| Compound | Space group | System | Functional | Volume [Å³/atom] | experimental value |
|---|---|---|---|---|---|
| GaIr3Y2 | No. 166 | - | r²SCAN | 17.8 | - |
| MgAuY2 | No. 225 | - | PET-OMat-S (machine-learned potential) | 24.9 | - |
| Cu3YAsP | No. 164 | m/n superlattice, m = 2, n = 2 | PET-MAD-S 1.6 (machine-learned potential) | 15.5 | - |
| RuTi | No. 129 | - | GGA-PBEsol | 14.5 | RuTi (Pm-3m): volume = 14.42 Å³/atom (diffraction) |